Simulation summary

Nb₆AlSn (Pm-3)
functional: PET-MAD-S 1.6 (machine-learned potential)
formation energy: -0.22 eV per atom

CaZrB₄ (P6/mmm)
functional: DFT-HSE06
density of states within about 0.2 eV of the Fermi level: 0.202 states/eV per atom
shear modulus (Hill average): 166.8 GPa
Young's modulus (Hill average): 379.8 GPa
elastic constant C11: 452.3 GPa
elastic constant C12: 50.42 GPa
elastic constant C13: 57.77 GPa

In₂AlGaN₃As (Pm)
functional: PET-OMAD-S (machine-learned potential)
formation energy: -0.24 eV per atom

InBr₂Cl (P1)
functional: HSE06+D3(BJ)
calculated smallest direct gap: 4.123 eV

CsK₂Ag₃Sb₂ (R-3m)
functional: DFT-r2SCAN
density: 4.921 g/cm³
mean distance to the nearest neighbour: 3.109 Å
lattice constant a: 6.272 Å
lattice constant c: 23.12 Å
mean distance from the Cs site to its 18 nearest neighbours: 4.128 Å

K₂PdO₃ (C2/m)
functional: SevenNet-l3i5 (machine-learned potential)
volume: 15.1 Å³ per atom

CsSrAs (P4/nmm)
functional: BEEF-vdW
remark: without LO-TO splitting
highest zone-center phonon frequency: 142 cm⁻¹

Ba₂SrCu₃O₆ (C2/m), biaxial ε∥ = +2.4%, (100) plane
functional: rev-vdW-DF2
remark: doubtful: the average over energy may be far from the value at the Fermi level itself, and can even change the other way
density of states within about 0.4 eV of the Fermi level: 0.338 states/eV per atom

Ti₃Fe₂Zn (P4/mmm), at 5 GPa
functional: DFT-PBEsol
volume: 12.9 Å³ per atom

RhAsTe (Pmn21)
functional: PET-OMAD-S (machine-learned potential)
shear modulus (Hill average): 54.68 GPa
Young's modulus (Hill average): 142.4 GPa
Poisson's ratio (Hill average): 0.302
longitudinal speed of sound in a polycrystal: 4.814 km/s
transverse speed of sound in a polycrystal: 2.562 km/s
elastic Debye temperature: 312.4 K

Ta₂Co (I4/mcm), biaxial ε∥ = -1%, (110) plane
functional: DFT-r2SCAN
calculated band gap: 0.00 eV
experiment: unstrained Ta2Co (C16, I4/mcm): band gap 0 eV (a metal, no gap)

chalcopyrite MgSiN₂
functional: DFT-r2SCAN
formation energy: -1.34 eV per atom

TiO₂ (Pna2₁), -1% axial strain in the [010] direction
functional: DFT-PBEsol
longest distance from O to its first shell of neighbours: 1.804 Å
mean transverse strain: 0.437 %

BaYPd₂Ga₂ (P-3m1)
functional: DFT-r2SCAN
resistivity from phonons at 300 K (in the basal plane): 35.03 μΩ cm
resistivity from phonons at 300 K (along c): 143.2 μΩ cm
electron-phonon coupling constant λ: 0.685
electrons' mean free path at 300 K: 3.323 nm

CdBeSSe (P-4m2)
functional: DFT-PBEsol
elastic constant C13: 57.78 GPa
elastic constant C33: 109.0 GPa
elastic constant C44: 36.42 GPa
Poisson's ratio (Hill average): 0.316
longitudinal speed of sound in a polycrystal: 4.787 km/s
transverse speed of sound in a polycrystal: 2.484 km/s

ordered Mg₀.₇₅Zn₀.₂₅O (C2/m), biaxial ε∥ = -1.6%, (010) plane
functional: HSE06+BSE
refractive index at 589 nm with excitons: 1.892

HfPtSi (F-43m), +1% axial strain in the [001] direction
functional: DFT (LDA)
volume: 18.1 Å³ per atom
experiment: unstrained HfPtSi (Pnma): volume 15.91 Å³/atom (diffraction)

C₂HgN₂ (I-42d), at 1.5 GPa
functional: rVV10
volume: 18.5 Å³ per atom
experiment: C2HgN2 (I-42d) at ambient pressure: volume 20.90 Å³/atom (diffraction)

SrLaPt₂Zn₂ (P-3m1)
functional: DFT-HSE06
lowest optical phonon at the zone centre (negative if imaginary): 54.04 cm⁻¹

FrCdCl₃ (Pm-3m)
functional: DFT-HSE06
calculated band gap: 3.10 eV

Ti4Fe (I4/m), -0.8% biaxial strain in the (001) plane
functional: DFT-r2SCAN
strain normal to the (001) plane: 0.560 %

RbNa₂Sc₃S₆ (Cm)
functional: HSE12
lowest optical phonon at the zone centre (negative if imaginary): 88.79 cm⁻¹

SnSTe (C2/m)
functional: rVV10
formation energy: -0.24 eV per atom

layered LiCoO₂ (R-3m), +2.4% axial strain in the [1-100] direction
functional: DFT-r2SCAN
calculated band gap: 1.80 eV

Cd₆Te₅Se (P31m)
functional: r2SCAN50
calculated band gap: 3.61 eV

Nb4VMo (P-3m1)
functional: DFT-r2SCAN
resistivity times mean free path, ρλ (along c): 6.016 10⁻¹⁶ Ω m²

Sn2GeSe6 (R-3)
functional: HSE06+D3(BJ)
remark: without LO-TO splitting
highest zone-center phonon frequency: 277 cm⁻¹

ordered SrCaMgAs₀.₅P₁.₅ (Cm), +2.25% shear, axes [001] and [010]
functional: MACE-MPA-0 (machine-learned potential)
energy relative to the unstrained cell: 1.495 meV/atom
shear stress: 0.849 GPa

Sc₃Co₆AlIn₂ (C2/m)
functional: HISS+SOC
volume: 13.8 Å³ per atom

BaLaTi₂O₆ (P4/mmm)
functional: DFT-HSE06
volume: 12.3 Å³ per atom

ordered Cd₀.₆Zn₀.₂Hg₀.₂Se₀.₆Te₀.₄ (Cm)
functional: DFT-PBEsol
highest zone-centre vibration of the computed cell: 201.2 cm⁻¹
energy of mixing from Cd3Zn2Se3Te2 and Cd3Hg2Se3Te2 in the Cm structure: -0.732 meV/atom

ScInS₃ (P2₁/m)
functional: r2SCAN+D3(BJ)
formation energy: -1.50 eV per atom